formula, symmetry, method, remark, compression modulus [GPa], observed
Mn3Sn, P63/mmc, "SCAN, Reuss's bound, as under hydrostatic pressure", -, 41, "bulk modulus 64.5 GPa (hexagonal kagome, antiferromagnetic, single crystal, 300 K, resonant ultrasound spectroscopy)"
2H-stannic sulfide, No. 164, vdW-DF-cx, -, 33, bulk modulus 27.9 GPa
langasite-type calcium tantalum gallium silicate, -, r2SCAN+D4, -, 115, -
Zr2InC MAX phase, No. 194, r2SCAN+rVV10, -, 130, bulk modulus 127 GPa (MAX phase)
scheelite-type calcium molybdenum oxide, No. 88, hybrid DFT (HSE06), -, 78, bulk modulus 80 GPa
Ti2InC, P63/mmc, DFT-LDA, -, 149, bulk modulus 148 GPa (MAX phase)
zincblende cadmium(II) telluride, -, revPBE+D3, -, 41, bulk modulus 42.4 GPa (zincblende)
rocksalt caesium hydride, No. 225, r2SCAN+D3, -, 10, bulk modulus 7.6 GPa (X-ray diffraction)
cubic caesium lead chloride, No. 221, DFT (PBEsol), -, 25, "bulk modulus 20.5 GPa (cubic perovskite, 323 K, adiabatic, from single-crystal constants, pulse ultrasonic elastic constants)"
δ-titanium(III) nitride, -, SCAN, -, 302, bulk modulus 318 GPa (rock-salt)
wolframite InTaO4, P2/c, r2SCANh, -, 197, "bulk modulus 179 GPa (powder, X-ray diffraction under pressure)"
orthorhombic beryllium silicon nitride, -, "PET-MAD, Reuss's bound at 300 K, on a structure that the potential relaxed and DFT didn't", -, 217, -
jadarite NaLiHSiB3O8, -, "PET-OMat, Reuss's bound at 300 K, on a structure that the potential relaxed and DFT didn't", -, 51, -
YAP (yttrium monoaluminate), -, HSEsol, -, 220, bulk modulus 200.4 GPa
gray As, R-3m, "r2SCANh, Reuss's bound, as under hydrostatic pressure", it relaxed far from the starting structure, 7, bulk modulus 59 GPa
BN, F-43m, optB86b-vdW, -, 375, bulk modulus 400 GPa (cubic)
cadmoselite (cadmium(II) selenide), -, "PET-MAD, Reuss's bound at 300 K, on a structure that the potential relaxed and DFT didn't", -, 46, "bulk modulus 54 GPa (polycrystal, 298 K)"
rocksalt europium monotelluride, No. 225, DFT (r2SCAN), -, 37, bulk modulus 40 GPa (298 K)
zincblende indium monophosphide, No. 216, DFT (r2SCAN), -, 68, bulk modulus 71 GPa (from measured elastic constants)
Tb3Fe5O12, Ia-3d, DFT (r2SCAN), -, 167, -
γ′-trinickel aluminide, -, hybrid DFT (HSE06), -, 182, bulk modulus 173.9 GPa (single crystal)
siderite (iron(II) carbonate), -, revTPSS, -, 119, "bulk modulus 120 GPa (siderite, 298 K)"
caesium manganese bromide, No. 194, vdW-DF2, -, 16, -
fluorite calcium difluoride, -, vdW-DF3-opt2, -, 86, bulk modulus 82 GPa
orthorhombic lanthanum gallium oxide, No. 62, rVV10, -, 154, bulk modulus 172 GPa (isothermal equation of state from diffraction to 2.2 GPa)
D03 Fe3Ga, No. 225, MS2, -, 164, -
zincblende indium monoarsenide, -, PBE0, -, 60, bulk modulus 58.4 GPa
NiSO4·H2O, No. 15, "BEEF-vdW, Reuss's bound, as under hydrostatic pressure", -, 56, "bulk modulus 63.4 GPa (single crystal, single-crystal XRD in a diamond-anvil cell to 2.3 GPa)"
body-centered cubic molybdenum, -, MS2, -, 279, bulk modulus 261 GPa (fiber)
iron(II) metasilicate orthopyroxene, -, r2SCAN+U, -, 93, bulk modulus 100 GPa (orthoferrosilite)
Be4Si2O7(OH)2, Cmc21, optB86b-vdW, -, 72, "bulk modulus 70 GPa (bertrandite, single crystal, isothermal, static compression)"
barium magnesium tetrafluoride, No. 36, "LDA, Reuss's bound, as under hydrostatic pressure", -, 61, "bulk modulus 60.65 GPa (orthorhombic, 293 K, adiabatic, Hill average of measured single-crystal constants, ultrasonic pulse)"